r²SCAN gives CrHf2Mn3 (R-3m) ((10-10) biaxial strain, ε_∥ = +2.4%, ε_⊥ = 0) (remark: doubtful) a density of states within about 0.2 eV of the Fermi level of 0.538 states/eV per atom, a spin polarisation near the Fermi level of 29.01 % and a largest spin moment on one atom of 2.549 μB.

MACE-MPA-0 (machine-learned potential) predicts that AuCsS (Cmcm) (remark: doubtful: it relaxed to a cell whose proportions differ from the given one's by over 8%) has a volume of 36 Å³/atom.

r²SCAN predicts that IrNi5 (P-62m) has a net moment of 0.8 μB/atom.

HSE predicts that HfGeO4 (I-4m2) has a bulk modulus of 198 GPa. Experiment gives HfGeO4 (I41/a) a bulk modulus of 242 GPa (high-pressure angle-dispersive powder X-ray diffraction).

r²SCAN predicts that Br5ClCs2Sn (I4mm) has an energy of formation of -1.6 eV/atom.

GGA-PBEsol gives Fe3NiPd2 (Imma) ((001) biaxial strain, ε = -0.8%) a net moment of 1.6 μB/atom.

GGA-PBEsol gives Hf3Fe2Ni (I4/mmm) (I4/mmm order with 56% unlike pairs) a density of states within about 0.4 eV of the Fermi level of 0.762 states/eV per atom and an energy relative to the P4/mmm order of 1.215 meV/atom.

vdW-DF2 predicts that As2CuSrZn (F222) (F222 ordering) (remark: doubtful: it includes the strain energy of another functional's geometry) has an energy of formation of -0.4 eV/atom.

HSE12s+SOC gives Pd5Ti3 (P4/mmm) (at 20 GPa) a calculated band gap of 0.0 eV.

TPSS predicts that B2 InYb has a mean Fermi velocity of 9.006 10⁵ m/s.

GGA-PBEsol predicts that Al2Ca4Cu5Zn (Amm2) has an energy of formation of -0.2 eV/atom.

Tersoff (force field) predicts that ordered Ge0.875Si0.125 (P-4m2) (under uniaxial strain of +1% in the [100] direction) has a volume of 22 Å³/atom.

r2SCAN+D3(BJ) predicts that 6R-tantalum disulfide ((0001) biaxial strain, ε = -1.5%) has a strain normal to the (0001) plane of 0.507 %.

GGA-PBEsol predicts that CdPb4S2Se3 (R3m) (at 2 GPa) has a change in volume of -3.069 %.

r2SCAN+D3(BJ) predicts that C18H4I4N4S4 (P-1) has a hole mass (harmonic mean over directions) of 4.039 m_e.

GGA-PBEsol predicts that In2GaPAs2 (I-4m2) (remark: without LO-TO splitting) has a top optical phonon of 312 cm-1.

PBEsol+DMFT gives PdTa (P4/mmm) a largest lasting moment of a d shell in the paramagnet of 0.000 μB, a largest instantaneous moment of a d shell of 0.825 μB and a mass enhancement of the quasiparticles of 1.012.

HSEsol predicts that C2HgN2Se2 (P21/c) (under uniaxial strain of -3% in the [010] direction) has a calculated smallest direct gap of 3.259 eV.

r2SCAN+rVV10 predicts that Ag2Cl6NaY (R3) (at 6 GPa) has a calculated smallest direct gap of 3.541 eV.

SevenNet-l3i5 (machine-learned potential) gives Al3Co4Nb2 (P-3m1) (remark: without LO-TO splitting) a top optical phonon of 330 cm-1.

r2SCAN+SOC predicts that Ti5Ga3 (Cmmm) has an energy of formation of -0.4 eV/atom.

SevenNet-l3i5 (machine-learned potential) predicts that GeNiTm (P63/mmc) has a bulk modulus of 95 GPa.

DFT-LDA predicts that ordered Mg0.6Hg0.4Se (I-4m2) has a mean electron mass of 0.09 m_e.

HSE predicts that Au4Mg3 (Immm) has an energy of formation of -0.5 eV/atom.

PET-OMat-S+D3(BJ) (machine-learned potential) predicts that ordered Zn0.5Cd0.5Se (R3m) has a shear modulus (Hill average) of 19.29 GPa, a Young's modulus (Hill average) of 51.77 GPa, an elastic constant C11 of 82.75 GPa, an elastic constant C12 of 39.38 GPa, an elastic constant C13 of 37.67 GPa and an elastic constant C33 of 98.76 GPa.

SOGGA gives ordered Ta0.25Nb0.75W0.5Mo1.5 (Immm) (remark: doubtful: it includes the strain energy of another functional's geometry) an energy of formation of -0.1 eV/atom.

PET-MAD-S 1.6 (machine-learned potential) predicts that MgSb2SrZn (Cmc21) has a shear modulus (Hill average) of 23.65 GPa, a Young's modulus (Hill average) of 59.95 GPa, a Poisson's ratio (Hill average) of 0.268, a longitudinal speed of sound in a polycrystal of 3.809 km/s, a transverse speed of sound in a polycrystal of 2.146 km/s and an elastic Debye temperature of 236.3 K.

PET-MAD-S 1.6 (machine-learned potential) predicts that Al3Ni2Pt (P3m1) ((10-10) biaxial strain, ε = +0.5%) has a volume of 14 Å³/atom.

GFN1-xTB (tight binding) predicts that Pb4SnSe2Te3 (R-3m) (+0.75% biaxial strain in the (0001) plane) has an energy relative to the unstrained cell of 0.761 meV/atom and a mean in-plane stress, positive in tension of 0.570 GPa.

DFT-LDA predicts that CIn2N2O2 (P63/mmc) (remark: doubtful) has a hole mass (harmonic mean over directions) of 1.417 m_e.

GGA-PBEsol predicts that Ba2Cu2BiAs (P-6m2) (at 1.5 GPa) has a volume of 26 Å³/atom.

PET-OMat-S (machine-learned potential) gives Hf2VNi3 (R-3m) a shear modulus (Hill average) of 66.15 GPa, a Young's modulus (Hill average) of 173.8 GPa, an elastic constant C11 of 264.2 GPa, an elastic constant C12 of 86.25 GPa, an elastic constant C13 of 110.2 GPa and an elastic constant C33 of 258.7 GPa.